Calculated properties

- MgZnAl4O8 (space group I-4m2), Ge substituting for Al, 1 in 8: DFT-PBE (remark: doubtful) total spin moment per cell 0.000 μ_B, maximum site-projected spin moment 0.000 μ_B
- BaIn4(100) (space group I4/mmm, tetragonal), 7.4 Å thick layer: DFT-PBEsol work function 3.9 eV
- SnPtSSe3 (space group P3m1, trigonal): DFT (LDA) average DOS within approximately ±0.4 eV of the Fermi level 0.191 states/eV per atom
- FeCoB (space group Fmmm, orthorhombic): DFT-PBE total magnetic moment per atom 1.0 μB per atom
- tetragonal GeO2, O-site Cl, 1 in every 16 substituted: DFT-r2SCAN substitutional energy 5.8 eV
- SrPtGe3(100) (space group I4mm, tetragonal), 9.0 Å thick layer: DFT-PBEsol average nearest-neighbor distance 2.630 Å, film thickness (nucleus to nucleus) 7.044 Å, shortest nearest-neighbor distance 2.423 Å
- NiAs-type CrTe(11-20), 8.2 Å thick layer: DFT-PBEsol average DOS within approximately ±0.4 eV of the Fermi level 0.466 states/eV per atom, spin polarisation near the Fermi level 75.43 %, maximum site-projected spin moment 4.202 μ_B
- zinc-blende CdTe (space group F-43m): bond-order (force field) highest Gamma-point phonon wavenumber of the calculated cell 184.5 cm^-1
- Co3Pd(100) (space group Imm2, orthorhombic), 6.4 Å thick layer: DFT-PBEsol total magnetic moment per atom 1.5 μB per atom
- ordered SnS1.5Se0.5 (space group Imm2, orthorhombic), Se-site As, 1 in every 4 substituted: TPSS (remark: doubtful: it includes the strain energy of another functional's geometry) substitutional energy 1.6 eV
- BaBiO2Cl(100) (space group Cmcm, orthorhombic), 11.6 Å thick layer: DFT-r2SCAN E_surf 0.9 J m-2
- Cu7AuAg4Sn4 (space group P-43m): PET-OMat-S (machine-learned potential) formation energy 0.0 eV atom⁻¹
- Nb3Br8 (space group R-3m): DFT (LDA) (remark: doubtful: the gap is so narrow that the bands may be crossed or inverted) calculated VBM–CBM gap 0.1 eV [lab value: optical gap = 0.37 eV (layer-dimerized low-temperature phase, single crystal, FTIR transmission spectroscopy)]
- LaYAl6 (space group P-6m2, hexagonal), neutral Al self-interstitial, periodic cell with 48 atoms: DFT-PBEsol average DOS within approximately ±0.4 eV of the Fermi level 0.313 states/eV per atom
- ordered Li3Sb0.5As0.5 (space group R-3m, rhombohedral), neutral As vacancy defect, periodic cell with 32 atoms: DFT (LDA) (remark: doubtful: the moment doesn't fit the electron count, so bands are partly filled on this k-mesh) calculated maximum bandgap in the neighbourhood of the Fermi energy 0.506 eV, calculated electronic gap between occupied and empty levels 0.000 eV
- InGaAl2P4 (space group P3m1, trigonal), neutral P vacancy defect (next to 3 Al and 1 Ga), periodic cell with 32 atoms: DFT-PBE (remark: doubtful: the moment doesn't fit the electron count, so bands are partly filled on this k-mesh) calculated maximum bandgap in the neighbourhood of the Fermi energy 0.229 eV, calculated electronic gap between occupied and empty levels 0.000 eV
- 1T-TiTe2 (space group P-3m1), sheet, 4 layers: PBEsol+D3(BJ)-ATM work function 4.8 eV [lab value: TiTe2 (1T-CdI2 type, P-3m1): work function = 5.5 eV ((001) face, very-low-energy electron diffraction)]
- VMnP (space group P4/nmm, tetragonal): revPBE (remark: doubtful) total magnetic moment per atom 0.4 μB per atom
- HfNiGeSi (space group P21/m), (010) surface, 7.3 Å film: DFT-PBEsol work function 4.5 eV
- NaCrSe2 (space group R-3m, rhombohedral): LAK maximum site-projected spin moment 3.127 μ_B [lab value: ordered moment = 2.3 μB (for Cr, neutron diffraction)]
- L12 YIn3(111), 10.7 Å thick layer: DFT-r2SCAN (remark: doubtful: it includes the strain energy of another functional's geometry) E_surf 0.8 J m-2
- VN (space group Fm-3m, cubic): PET-MAD-S 1.6 (machine-learned potential) V/N 9 Å^3/atom [lab value: volume = 8.82 Å³/atom (293 K, diffraction)]
- W2NbVO8 (space group Cmm2, orthorhombic): MACE-MPA-0 (machine-learned potential) (remark: doubtful: it relaxed to a cell whose proportions differ from the given one's by over 8%) B0 185 GPa
- AgLi5AlSn (space group R3m), Mg substituting for Ag, 1 in 4: DFT-PBEsol substitutional energy 0.2 eV